DFT results

- Hg₂SeTe₂Zn (No. 44), -1.2% [100] uniaxial strain: DFT-PBEsol (remark: without LO-TO splitting) highest Γ-point phonon frequency 181 cm^-1
- AgSbTe (No. 15): PET-OMat-S (machine-learned potential) (remark: without LO-TO splitting) highest Γ-point phonon frequency 166 cm^-1
- OPdRb₂Se (No. 44), [010]–[001] shear strain: +1.8%: DFT-PBEsol (remark: without LO-TO splitting) highest Γ-point phonon frequency 415 cm^-1
- KZnP (P63/mmc): DFT-HSE06 (remark: without LO-TO splitting) highest Γ-point phonon frequency 321 cm^-1
- FH₃K₂Mg (No. 71), at a pressure of 1.5 GPa: r2SCAN+D4 (remark: without LO-TO splitting) highest Γ-point phonon frequency 1332 cm^-1
- Cu₂PS₄ (No. 121), +2.4% (001) biaxial strain, out-of-plane dimension fixed: DFT-r2SCAN (remark: without LO-TO splitting) highest Γ-point phonon frequency 507 cm^-1
- Se₂Si (No. 122): DFT-r2SCAN (remark: without LO-TO splitting) highest Γ-point phonon frequency 448 cm^-1 [experimental value: Se2Si (bulk chain structure of edge-sharing tetrahedra, Ibam): highest zone-centre phonon = 515 cm⁻¹ (Raman)]
- m-HfO₂: DFT-r2SCAN (remark: without LO-TO splitting) highest Γ-point phonon frequency 770 cm^-1 [experimental value: highest zone-centre phonon = 773 cm⁻¹ (Raman scattering)]
- As₆Ga₅In₂Sb (No. 160): PET-OMAD-S (machine-learned potential) (remark: without LO-TO splitting) highest Γ-point phonon frequency 258 cm^-1
- VCu3 (Pm-3m): optB88-vdW (remark: without LO-TO splitting) highest Γ-point phonon frequency 238 cm^-1
- RbF2 (I4/mmm): DFT-r2SCAN (remark: without LO-TO splitting) highest Γ-point phonon frequency 418 cm^-1
- S₁₀Sn₃Zr₂ (No. 164): DFT (LDA) (remark: without LO-TO splitting) highest Γ-point phonon frequency 362 cm^-1
- Cd₄GeO₈Sn (No. 12): r2SCAN+D3(BJ) (remark: without LO-TO splitting) highest Γ-point phonon frequency 646 cm^-1
- Cl₆Na₂Pb (No. 164): DFT-r2SCAN (remark: without LO-TO splitting) highest Γ-point phonon frequency 280 cm^-1
- In₂SeTe (No. 8), +3% [010] uniaxial strain: optB88-vdW (remark: doubtful: it relaxed to a cell whose proportions differ from the given one's by over 8%; without LO-TO splitting) highest Γ-point phonon frequency 188 cm^-1
- As₃O₂S₃ (No. 139): MACE-MPA-0+D3(BJ) (machine-learned potential) (remark: without LO-TO splitting) highest Γ-point phonon frequency 595 cm^-1
- Br₂H₄MgO₂ (No. 12): DFT-PBEsol (remark: without LO-TO splitting) highest Γ-point phonon frequency 3389 cm^-1
- C₄Cr₂SiTi (No. 156): SevenNet-0 (machine-learned potential) (remark: doubtful: it relaxed to a cell whose proportions differ from the given one's by over 8%; without LO-TO splitting) highest Γ-point phonon frequency 851 cm^-1
- AgCuTi₂ (No. 99): DFT-HSE06 (remark: without LO-TO splitting) highest Γ-point phonon frequency 314 cm^-1
- Ag3AuSe2 (R-3c): DFT-r2SCAN (remark: without LO-TO splitting) highest Γ-point phonon frequency 231 cm^-1
- La2TiNbGe2 (P-4m2): DFT-HSE06 (remark: without LO-TO splitting) highest Γ-point phonon frequency 268 cm^-1
- AgAuSn8 (C222), +2% biaxial strain in the (100) plane: PET-OMat-S (machine-learned potential) (remark: without LO-TO splitting) highest Γ-point phonon frequency 127 cm^-1
- 2H-MoTe₂, at a pressure of 2 GPa: r2SCAN+rVV10 (remark: without LO-TO splitting) highest Γ-point phonon frequency 297 cm^-1 [experimental value: MoTe2 (P63/mmc) at ambient pressure: highest zone-centre phonon = 290 cm⁻¹ (micro-Raman)]
- CTaZr (No. 160): DFT-HSE06 (remark: without LO-TO splitting) highest Γ-point phonon frequency 655 cm^-1